Calculated properties

Within r2SCAN, K5AuP2 [P63/mmc] is found to have a volume of 32.3 Å³/atom. Experimentally, K5AuP2 (P63/mmc) has a volume of 32.18 Å³/atom (diffraction). Within Boltzmann equation in r²SCAN+rVV10, TlLaTe2 [R-3m] is found to have a relative coherence contribution to the lattice thermal conductivity at room temperature (BTE, r2SCAN) of 5.50 %, a ratio of κ_L in the most conductive direction to that in the least conductive at room temperature (Boltzmann transport, r²SCAN) of 1.25, a smallest principal value of the lattice thermal conductivity tensor at room temperature from the Boltzmann transport equation with r²SCAN of 0.99 W/m·K, an average phonon linewidth-to-frequency ratio at room temperature from the Boltzmann transport equation with r2SCAN of 3.42 % and an average lattice thermal conductivity at room temperature (r2SCAN+rVV10) of 1.16 W/m·K. In6S7 [P21/m] was studied in AMSET (on HSE06's bands), where its μ_n (photodiode) equals 35.0 cm² V⁻¹ s⁻¹ and its hole mobility in the photodiode equals 28.6 cm² V⁻¹ s⁻¹. CaNiAs2O7 [P21/c] was studied in HSE06 (remark: without scattering by spins), where its HSE06 lattice thermal conductivity in the a direction at room temperature from the phonon BTE equals 2.28 W/m·K, its κ_ph,b (300 K, HSE06 BTE) equals 1.92 W/m·K, its lattice part of the thermal conductivity parallel to c at room temperature (Boltzmann transport theory, HSE06 hybrid DFT) equals 2.06 W/m·K, its isotopically pure mean κ_L at room temperature (HSE06, BTE) equals 2.02 W/m·K and its largest eigenvalue of the κ_l tensor at room temperature (HSE06 + BTE) equals 2.37 W/m·K.